Computed values

cubic Hf3N4 (space group I-43d)
functional: DFT (PBEsol)
atomic volume: 10.4 Å3/atom
experiment: volume 10.75 Å³/atom (diffraction)

In4NAs3 (space group Pmm2, orthorhombic), in the In4NP3 lattice
functional: PET-OMat-S (machine-learned potential)
softest optical mode frequency at q = 0 (negative if unstable): 25.83 1/cm

Hf2TaNbSi2 (space group Immm)
functional: r2SCAN meta-GGA
a: 3.777 Å
lattice constant b: 3.859 Å
c lattice constant: 14.60 Å
crystallographic density Dx: 10.72 g/cc
mean nearest-neighbour (NN) spacing: 2.722 Å
avg. distance from Si to its 9 NNs: 2.754 Å

SnLu4C2As (space group P-6m2, hexagonal)
functional: DFT (PBEsol)
bulk modulus: 97 GPa

InGa3As4 (space group Pm)
functional: r2SCAN meta-GGA
atomic volume: 24.1 Å3/atom

gamma-MgH2, Pca2_1 starting structure
functional: DFT (PBEsol)
bulk modulus: 49 GPa
experiment: bulk modulus 44 GPa (295 K)

La6SbAs3Se2 (space group C2, monoclinic)
functional: r2SCAN+SOC
atomic volume: 30.2 Å3/atom

Li2InI3 (space group P-4m2), at 4 GPa
functional: DFT (PBEsol)
atomic volume: 28.0 Å3/atom

Mg2Sn2P3As (space group C2)
functional: DFT (PBEsol)
remark: doubtful
low-frequency dielectric constant: 12.6

Ti2Ba3O7 (space group I4/mmm, tetragonal)
functional: DFT (PBEsol)
formation energy: -3.19 eV/atom

AgNiTi4 (space group P4/mmm, tetragonal)
functional: r2SCAN+rVV10
DOS near EF (about ±0.2 eV): 0.661 states/eV per atom

Al2NiIr2FeTi2 (space group P-4m2, tetragonal)
functional: PBEsol+SOC
DOS near EF (about ±0.2 eV): 0.566 states/eV per atom